- BaSrCa$_2$P$_2$O in I4mm, tetragonal, under uniaxial strain of -0.5% in the [001] direction: HISS (remark: without LO-TO splitting) top zone-centre optical mode 396 cm-1
- MnNi3S4 in P-43m: r²SCAN calculated band gap E$_g$ 0.00 eV
- scheelite-type barium molybdate, (001) in-plane biaxial strain of +1.5%, no out-of-plane cell relaxation: HSE06+BSE binding energy of the lowest Q = 0 exciton 2.080 eV, energy of the lowest optically active exciton 3.816 eV, refractive index n at 589 nm with electron-hole interaction 1.934
- ordered Ge$_{0.25}$Si$_{0.75}$ in R$\bar{3}$, rhombohedral: SG4 average volume per atom 18.3 A^3/atom
- InBiO$_4$ in P2/c, monoclinic, +1.5% biaxial strain parallel to (001): HSE06 calculated band gap E$_g$ 1.15 eV
- scandium(III) telluride in C2/c, monoclinic: PBEsol average volume per atom 28.7 A^3/atom [experimental value: Sc2Te3 (Fddd): volume = 29.41 Å³/atom (298 K, diffraction)]
- Ca$_2$RhCuGa in Imm2, orthorhombic: PBEsol Debye temperature derived from elastic moduli 294.3 K
- CdGa4P4Se in R3m: HSE06 calculated minimum direct band gap 2.151 eV